[PBE+D3] brownmillerite barium indate: ΔHf = -2.10 eV/atom
[MACE-MPA-0 (machine-learned potential)] Y₄PO₄Cl (P2/m) (remark: without LO-TO splitting): highest phonon wavenumber at q = 0 (without LO–TO splitting) = 460 cm-1
[PET-MAD-S 1.6 (machine-learned potential)] ScNbH2 (Pmmm), +3.6% biaxial strain in the (100) plane, other dimensions held (remark: without LO-TO splitting): highest phonon wavenumber at q = 0 (without LO–TO splitting) = 1440 cm-1
[rSCAN] ordered AlTe₀.₅Se₀.₅ (P-6m2): calculated energy gap = 1.16 eV
[DFT (r2SCAN)] rock-salt PbTe (Fm-3m): calculated smallest direct gap = 1.094 eV; vs observed: smallest direct gap 0.32 eV (rocksalt, 300 K, direct)
[DFT (r2SCAN)] Heusler MnCo₂Si, at the lattice parameters of Co₂MnGa: N(E) within ~0.2 eV of EF = 0.298 states/eV per atom, Fermi velocity averaged over the Fermi surface = 5.452 10⁵ m/s, degree of spin polarisation around EF = 94.73 %, Hill-averaged shear modulus GH = 110.5 GPa, Young's modulus (Voigt–Reuss–Hill average) = 276.8 GPa, second-order elastic constant C11 = 290.0 GPa
[r2SCAN+D4] Cd₂AsPTe₆ (Cm), +0.75% [010] uniaxial strain: calculated smallest direct gap = 0.465 eV
[DFT (PBEsol)] ordered Hf₀.₂₅Zr₀.₇₅N (P4/mmm), +2.4% (001) biaxial strain: calculated energy gap = 0.00 eV
[PBE0] LaBa₂SbO₆ (Fm-3m): calculated smallest direct gap = 6.181 eV
[DFT (PBEsol)] NiRu (P4/mmm), +1.5% [100] uniaxial strain: N(E) within ~0.2 eV of EF = 1.351 states/eV per atom, Fermi velocity averaged over the Fermi surface = 3.784 10⁵ m/s, strain energy per atom = 2.204 meV/atom, uniaxial stress (tension positive) = 3.702 GPa
[DFT (r2SCAN)] MoTi (R-3m), at p = 6 GPa: cell volume per atom = 15.7 Å3/atom
[revPBE] ordered AlP₀.₅As₀.₅ (R-3m), +2% (0001) biaxial strain: cell volume per atom = 18.1 Å3/atom
[PBE+D3] Al₂Ba₃Si₂ (Immm): N(E) within ~0.2 eV of EF = 0.451 states/eV per atom
[PET-OMat-S (machine-learned potential)] WZ indium phosphide, +1.5% [0001] uniaxial strain: strain energy per atom = 2.002 meV/atom, uniaxial stress (tension positive) = 1.612 GPa
[DFT (PBE)] cubic PTO (Pm-3m) (remark: doubtful): CBM effective mass = 0.70 m₀
[hybrid DFT (HSE06)] ordered Ge₀.₅Si₀.₅O₂ (P-3m1), at the lattice parameters of SnSiO₄: calculated smallest direct gap = 3.185 eV
[PBE+SOC] rocksalt hafnium nitride: calculated energy gap = 0.00 eV; vs observed: band gap 0 eV (a metal, no gap)
[revTPSS] LaYAl2O6 (Imm2): ΔHf = -3.39 eV/atom
[SevenNet-0 (machine-learned potential)] 3R-CuYO₂ (remark: without LO-TO splitting): highest phonon wavenumber at q = 0 (without LO–TO splitting) = 689 cm-1
[rSCAN] AlGa₂Sb₃ (I-4m2): direction-averaged hole mass mh (harmonic mean) = 0.103 m₀
[PBE+D3(BJ)] Te (tellurium) (P4/mmm): cell volume per atom = 31.3 Å3/atom; vs observed: Te (P3121): volume 33.94 Å³/atom (diffraction)
[AM05] SnMn₂CdO₆ (R3): highest spin magnetic moment among all atomic sites = 3.962 Bohr magnetons
[DFT (PBEsol)] 413 MAX phase AlTi₄N₃, +1.5% [0001] uniaxial strain: cell volume per atom = 11.2 Å3/atom; vs observed: unstrained AlTi4N3 (P63/mmc): volume 11.33 Å³/atom (diffraction)
[DFT (PBE)] ordered ZnS₀.₅Se₀.₅ (R3m): calculated energy gap = 1.53 eV
[DFT (r2SCAN)] ordered Ge₁.₅Si₁.₅N₄ (Pm), -0.75% (001) biaxial strain: cell volume per atom = 11.2 Å3/atom
[LAK] NiPt₂Fe (P3m1) (remark: doubtful: it includes the strain energy of another functional's geometry): ΔHf = -0.10 eV/atom
[PET-OMAD-S (machine-learned potential)] Pb₂GeSe₃ (P-3m1): ΔHf = -0.42 eV/atom
[PET-MAD-S 1.6+D3(BJ) (machine-learned potential)] Sb2SeTe2, sheet, +1% biaxial strain in its plane: strain energy per atom = 1.501 meV/atom, average in-plane stress σ2D (+ tensile, − compressive) = 0.764 N/m
[DFT (PBEsol)] Sn3As4 (P63/m): cell volume per atom = 32.6 Å3/atom
[mBJ] ilmenite-type manganese metagermanate (R-3): calculated energy gap = 3.12 eV
[DFT (PBE)] GaAl4BN6 (Cm), at 3 GPa: CBM effective mass = 0.36 m₀
[DFT-LDA] SnAgNi₂ (Fm-3m), -3% [111] uniaxial strain: N(E) within ~0.2 eV of EF = 0.532 states/eV per atom, Fermi velocity averaged over the Fermi surface = 6.441 10⁵ m/s, strain energy per atom = 9.738 meV/atom, uniaxial stress (tension positive) = -8.090 GPa